{"compound": "InAl7", "space_group": "P4/mmm", "method": "optB86b-vdW", "DOS within ~0.2 eV of E_F [states/eV per atom]": 0.385}
{"compound": "monoclinic Ta2NbC3", "space_group": "C2/m, no. 12", "method": "SevenNet-l3i5 (machine-learned potential)", "atomic volume [Å3/atom]": 11.3}
{"compound": "defect chalcopyrite CdGa2Se4", "space_group": "I-4, no. 82", "system": "+0.75% biaxial strain parallel to (110)", "method": "PBE+D3", "electron band mass [mₑ]": 0.14, "experimental value": "unstrained CdGa2Se4 (I-4): electron mass = 0.14 m_e (single crystal, 13 K, analysis of measured exciton spectra)"}
{"compound": "cubic Cu3Au", "space_group": "Pm-3m, no. 221", "system": "constrained to the Ag3Au lattice", "method": "PBEsol", "remark": "doubtful", "average Fermi velocity [10⁵ m/s]": 8.174}
{"compound": "orthorhombic KNa2Cl3", "space_group": "Immm, no. 71", "method": "PBE", "remark": "without LO-TO splitting", "highest phonon wavenumber at q = 0 (without LO–TO splitting) [cm-1]": 200}
{"compound": "tetragonal GeMgSeTe", "space_group": "P4/mmm, no. 123", "method": "r2SCAN", "remark": "doubtful: it includes the strain energy of another functional's geometry", "heat of formation [eV per atom]": -0.61}
{"compound": "trigonal Cs2AgGaCl6", "space_group": "P-3m1, no. 164", "system": "+0.8% uniaxial strain parallel to [0001]", "method": "PBE+D3(BJ)", "remark": "doubtful", "hole eff. mass (directional harmonic avg.) [mₑ]": 4.277}
{"compound": "cubic CsRbPtCl6", "space_group": "F-43m, no. 216", "system": "at p = 8 GPa", "method": "GW (G₀W₀@PBE)", "computed electronic band gap [eV]": 3.22}
{"compound": "Zn6S3SeTe2", "space_group": "P3m1", "method": "PW91", "heat of formation [eV per atom]": -0.65}
{"compound": "hexagonal SrZrSe3", "space_group": "P63/mmc, no. 194", "method": "r2SCAN", "computed electronic band gap [eV]": 0.00}
{"compound": "tetragonal SiO2", "space_group": "I-4m2, no. 119", "method": "PBE", "computed electronic band gap [eV]": 7.18, "experimental value": "SiO2 (quartz, P3121): band gap = 9.0 eV (approximate)"}
{"compound": "orthorhombic CoAuSi2", "space_group": "Pmn21, no. 31", "method": "MACE-MPA-0 (machine-learned potential)", "bulk elastic modulus [GPa]": 157}